According to PBEsol, the neutral aluminum vacancy in GaAlO3 (#155) (40 atoms/cell) has a net spin magnetization integrated over the cell of 3 μ_B and a maximum site-projected spin moment of 0.324 μ_B.

According to r2SCAN, the (11-20) surface of NiFe (P-6m2) (8.6 Å film) (remark: doubtful: it includes the strain energy of another functional's geometry) has a surface energy σ of 2.20 J/m².

At the PBE level, Mg3Zn2O5 (#166) shows a cell volume per atom of 9.8 Å³/atom.

At the vdW-DF-cx level, a silicon-on-arsenic substitution (site 4 of 4) in In2Al3As4Sb (#8) (1 of 12 replaced) (remark: doubtful: it includes the strain energy of another functional's geometry) shows a substitutional energy of 1.54 eV.

At the WC level, the (111) L12 PtNi3 surface (#221) (film thickness 4.2 Å) shows an electronic density of states near the Fermi level (within about 0.2 eV) of 1.856 states/eV per atom, a spin polarization near E_F of -76.88 % and a maximum site-projected spin moment of 0.780 μ_B.

According to r²SCAN+rVV10, a (0001) film of RhPd2 (about 14 Å thick ({111} on the underlying cubic axes), with Cu for the outermost Pd) has an electronic density of states near the Fermi level (within about 0.2 eV) of 1.002 states/eV per atom, a spin polarization near E_F of -43.16 % and a maximum site-projected spin moment of 0.825 μ_B.

According to PBE, P substituting for Si (site 8 of 8) in Si8C7Ge (Pm) (3.12% P) has a lattice parameter a of 7.651 Å, a cell length b of 3.152 Å, a c-axis length of 7.657 Å, a mean distance between the dopant and its 3 nearest neighbours of 1.868 Å and a volumetric strain based on volume per atom of -0.149 %.

At the PBEsol level, the (100) surface of In2GaP3 (I-4m2) (6.1 Å film) shows an electron affinity χ of 4.82 eV.

At the HSE06@PBE level, a free-standing 2D crystal of SnBeS2 (#8) (4 ML) shows a calculated min. direct gap of 2.868 eV.

According to r2SCAN, B11 ZrAg has a cell volume per atom of 20.0 Å³/atom. Experiment gives it a volume of 19.85 Å³/atom (diffraction).

At the r2SCAN level, Pb3SnS4 (#123) shows a lattice parameter a of 4.199 Å and a c-axis length of 11.87 Å.

According to PBE, the (100) Pt2Pd3 surface (#12) (film thickness 8.1 Å) has a mean nearest-neighbor separation of 2.709 Å, a film thickness t from the outermost nuclear positions of 7.002 Å and a shortest interatomic distance d_min of 2.691 Å.

At the PBE level, the (001) CsGaS2-mC16 surface (film thickness 11.0 Å) shows a surface energy σ of 0.36 J/m².

At the PBE level, PtNi2Cu2Al5 (#156) (remark: doubtful: it includes the strain energy of another functional's geometry) shows a formation enthalpy of -0.43 eV atom⁻¹.

At the HSE06+D3(BJ) level, Ge substituting for Al in a sheet of AlCl3 (12.5% Ge) shows an ionization potential (IP) of 6.91 eV.

At the r2SCAN level, the (11-20) BiInAsSb surface (#160) (film thickness 6.2 Å) shows a work function Φ of 4.19 eV.

According to r2SCAN, a neutral indium-on-phosphorus antisite (next to 2 Ga and 2 In) in In3GaP2As2 (#25) (32 atoms per supercell, pure elements as reference) (remark: doubtful: it includes the strain energy of another functional's geometry) has a defect formation enthalpy ΔH_f of 2.25 eV.

At the PBEsol level, the (010) GeSiO4 surface (#65) (film thickness 12.3 Å) shows a mean nearest-neighbor separation of 1.797 Å, a film thickness t from the outermost nuclear positions of 11.63 Å and a shortest interatomic distance d_min of 1.699 Å.

According to SCAN, the (10-10) wurtzite cadmium sulphide surface (film thickness 14.3 Å) (remark: doubtful: it includes the strain energy of another functional's geometry) has a surface energy σ of 0.42 J/m².

At the PBEsol level, Ru2Al3 (#139) shows a lattice parameter a of 3.073 Å, a c-axis length of 14.24 Å, a ρ of 6.989 g/cc, a mean nearest-neighbor separation of 2.537 Å and a shortest interatomic distance d_min of 2.510 Å.

At the PBE+D3(BJ) level, a free-standing 2D crystal of NbWMo2S8 (#6) (1 ML) shows a formation enthalpy of -0.94 eV atom⁻¹.

According to PET-MAD-S 1.6 (machine-learned potential), the (110) surface of zinc-blende GaAs (F-43m) (4.1 Å film) has a surface energy σ of 0.55 J/m². As measured, it has a surface energy of 0.76 J/m² (single crystal, (110) face, double cantilever beam).

According to PBE, a sheet of Zr4N4Cl3Br has an average electron effective mass of 0.32 mₑ.

According to LDA, the neutral nitrogen vacancy in molybdenum mononitride (#194) (32 atoms/cell) has an electronic density of states near the Fermi level (within about 0.4 eV) of 0.447 states/eV per atom.